Q: What does PBEsol give for cubic NbCo₅ (F4̄3m)?
A: The lattice constant a is 6.511 Å.

Q: What does r2SCAN give for C15 ScAl₂ (Fd3̄m)?
A: The lattice constant a is 7.556 Å.
As measured, it has a = 7.58 Å (powder XRD).

Q: What does r2SCAN give for a phosphorus substitutional on nitrogen (PN) (next to 3 Mg and 2 Ta) in monoclinic Mg₂TaN₃ (C2/c) (1 out of 24)?
A: The lattice constant a is 9.593 Å, the lattice constant b is 6.205 Å, the lattice constant c is 5.740 Å, the mean distance from the doped site to its 5 nearest neighbours is 2.367 Å and the change in volume per atom is 2.880 %.

Q: What does r2SCAN give for orthorhombic RbVO₃ (Pbcm)?
A: The lattice constant a is 5.306 Å, the lattice constant b is 11.38 Å, the lattice constant c is 5.702 Å, the density is 3.557 g/cm³, the mean distance to the nearest neighbour is 1.929 Å and the shortest distance between two atoms is 1.642 Å.
When RbVO3 (Pbcm) is measured, a = 5.261, b = 11.425, c = 5.715 Å (diffraction, on the paper's own axes).

Q: What does r2SCAN give for tetragonal FeIr₄ZnGa₂ (P4/mmm)?
A: The lattice constant a is 4.260 Å and the lattice constant c is 6.005 Å.

Task: estimate the r2SCAN+rVV10 result for Fe substituting for Hf (13-fold site) in Hf3Te2 (I4/mmm) (1 in 15).
Answer: lattice constant a 3.672 Å, lattice constant c 18.19 Å, mean distance from the doped site to its 13 nearest neighbours 3.193 Å and change in volume per atom -0.945 %

Q: What does r2SCAN give for Mn substituting for Rh in CrRh2Se4 (P-1) (1 in 8)?
A: The lattice constant a is 3.673 Å, the lattice constant b is 6.480 Å, the lattice constant c is 6.723 Å, the mean distance from the doped site to its 7 nearest neighbours is 2.675 Å and the change in volume per atom is 0.444 %.

Task: estimate the r2SCAN result for a cobalt substitutional on nickel (CoNi) (next to 1 Pt and 7 Si) in trigonal PtNi₃Si₅ (P3m1) (1 out of 12).
Answer: lattice constant a 3.743 Å, lattice constant c 9.874 Å, mean distance from the doped site to its 8 nearest neighbours 2.346 Å and change in volume per atom -0.281 %

Q: What does r2SCAN give for Te substituting for I in CsH2SI (P21/m) (1 in 6)?
A: The lattice constant a is 5.622 Å, the lattice constant b is 10.70 Å, the lattice constant c is 5.811 Å, the mean distance from the doped site to its 2 nearest neighbours is 2.676 Å and the change in volume per atom is -0.119 %.

Q: What does r2SCAN give for a tungsten substitutional on zinc (WZn) in stannite-type Cu₂ZnGeS₄ (1 out of 4)?
A: The lattice constant a is 5.342 Å, the lattice constant c is 10.58 Å, the mean distance from the doped site to its 4 nearest neighbours is 2.274 Å and the change in volume per atom is 1.908 %.

Q: What does r2SCAN give for La substituting for Mo in WC-type MoN (P-6m2) (5.56% La)?
A: The lattice constant a is 2.890 Å, the lattice constant c is 2.914 Å, the mean distance from the doped site to its 6 nearest neighbours is 2.407 Å and the change in volume per atom is 4.609 %.

Task: estimate the r2SCAN result for Ti8Ta2Al4C5Cl (R3m) (middle pair).
Answer: lattice constant a 6.212 Å, lattice constant c 48.93 Å and shortest distance between the two Cl atoms 6.805 Å

Q: What does r2SCAN give for orthorhombic PdCrO₄ (Cmmm)?
A: The lattice constant a is 6.327 Å, the lattice constant b is 6.327 Å, the lattice constant c is 3.015 Å, the density is 6.120 g/cm³, the mean distance to the nearest neighbour is 1.912 Å and the shortest distance between two atoms is 1.888 Å.

Q: What does HSE06 give for La4HfZrO10 (Amm2)?
A: The lattice constant a is 11.16 Å, the lattice constant b is 4.201 Å and the lattice constant c is 11.97 Å.

Q: What does r2SCAN give for an iodine substitutional on astatine (IAt) (4-fold site) in orthorhombic CsCaAt₃ (Cmcm) (8.33% I-doped)?
A: The lattice constant a is 4.782 Å, the lattice constant b is 16.26 Å, the lattice constant c is 12.38 Å, the mean distance from the doped site to its 2 nearest neighbours is 3.147 Å and the change in volume per atom is -0.502 %.

Q: What does r2SCAN give for tetragonal Y₃ScAg₂ (P4/mmm)?
A: The lattice constant a is 3.601 Å, the lattice constant c is 11.84 Å, the density is 5.704 g/cm³, the mean distance to the nearest neighbour is 3.175 Å and the shortest distance between two atoms is 3.124 Å.

Q: What does PBEsol give for Co substituting for Cu (next to 10 Cu and 2 Ge) in Cu8Ge (I4/mmm) (1 in 24)?
A: The lattice constant a is 7.601 Å, the lattice constant c is 3.627 Å, the mean distance from the doped site to its 12 nearest neighbours is 2.536 Å and the change in volume per atom is -0.535 %.

Task: estimate the r2SCAN result for monoclinic Ga₂AlN₃ (Cc).
Answer: lattice constant a 9.471 Å, lattice constant b 5.469 Å and lattice constant c 6.014 Å

Q: What does r2SCAN+rVV10 give for a gallium substitutional on tin (GaSn) in trigonal SnPtSe₄ (P3̄m1) (1 out of 4)?
A: The lattice constant a is 3.778 Å, the lattice constant c is 11.01 Å, the mean distance from the doped site to its 6 nearest neighbours is 2.616 Å and the change in volume per atom is -5.136 %.

Q: What does r2SCAN give for an iodine substitutional on tellurium (ITe) in orthorhombic Cu₃NbS₂Te₂ (Cmm2) (1 out of 8)?
A: The lattice constant a is 8.001 Å, the lattice constant b is 8.306 Å, the lattice constant c is 5.677 Å, the mean distance from the doped site to its 4 nearest neighbours is 2.809 Å and the change in volume per atom is 0.424 %.

Task: estimate the r2SCAN result for Hf4GaN2 (P21/m).
Answer: lattice constant a 3.338 Å, lattice constant b 11.36 Å and lattice constant c 5.766 Å

Q: What does PBEsol give for a zinc substitutional on platinum (ZnPt) in B20 PtAl (1 out of 16)?
A: The lattice constant a is 4.875 Å, the mean distance from the doped site to its 7 nearest neighbours is 2.686 Å and the change in volume per atom is 0.395 %.

Q: What does r2SCAN give for a bismuth substitutional on selenium (BiSe) in a sheet of GaSe (1 out of 18)?
A: The lattice constant a is 3.785 Å, the height between the outermost atoms is 5.322 Å, the mean distance from the doped site to its 3 nearest neighbours is 2.754 Å and the change in area per atom is 0.298 %.

Q: What does r2SCAN give for Ni substituting for Co in SrCo2C2 (I4/mmm) (1 in 10)?
A: The lattice constant a is 3.351 Å, the lattice constant c is 10.92 Å, the mean distance from the doped site to its 4 nearest neighbours is 1.976 Å and the change in volume per atom is 0.112 %.

Q: What does r2SCAN give for a cadmium substitutional on gallium (CdGa) (site 1 of 3) in triclinic Ga₅Al₂Sb₇ (P1) (1 out of 10)?
A: The lattice constant a is 6.155 Å, the lattice constant b is 7.545 Å, the lattice constant c is 9.791 Å, the mean distance from the doped site to its 4 nearest neighbours is 2.773 Å and the change in volume per atom is 1.085 %.

Task: estimate the r2SCAN result for tetragonal W₃MoSi₈ (P4/mmm).
Answer: lattice constant a 3.210 Å and lattice constant c 15.61 Å

Task: estimate the r2SCAN result for a silver substitutional on mercury (AgHg) (site 1 of 2) in tetragonal CuHg₂BS₄ (I4̄) (1 out of 8).
Answer: lattice constant a 5.465 Å, lattice constant c 10.23 Å, mean distance from the doped site to its 4 nearest neighbours 2.514 Å and change in volume per atom -0.618 %

Q: What does r2SCAN give for a chlorine substitutional on sulfur (ClS) (next to 1 Bi and 2 In) in monoclinic Bi₂InS₄I (C2/m) (1 out of 24)?
A: The lattice constant a is 12.76 Å, the lattice constant b is 3.979 Å, the lattice constant c is 9.866 Å, the mean distance from the doped site to its 3 nearest neighbours is 2.929 Å and the change in volume per atom is 0.834 %.

Task: estimate the r2SCAN result for tetragonal Sc₃Ir₂Sn (P4/mmm).
Answer: lattice constant a 3.134 Å, lattice constant c 11.49 Å, density 9.388 g/cm³, mean distance to the nearest neighbour 2.826 Å and shortest distance between two atoms 2.755 Å

Task: estimate the PBEsol result for a tellurium substitutional on sulfur (TeS) (site 3 of 7) in a sheet of W₅S₇Se₃ (1 out of 14).
Answer: lattice constant a 3.198 Å, lattice constant b 27.65 Å, height between the outermost atoms 3.722 Å, mean distance from the doped site to its 3 nearest neighbours 2.704 Å and change in area per atom 0.936 %

Task: estimate the PBEsol result for a tantalum substitutional on hafnium (TaHf) in orthorhombic HfZr₃Bi₄ (Pmmn) (1 out of 4).
Answer: lattice constant a 5.515 Å, lattice constant b 11.02 Å, lattice constant c 6.422 Å, mean distance from the doped site to its 10 nearest neighbours 3.130 Å and change in volume per atom -0.359 %

Task: estimate the r2SCAN result for triclinic In₇P₂Sb₅ (P1).
Answer: lattice constant a 4.505 Å, lattice constant b 7.796 Å and lattice constant c 13.48 Å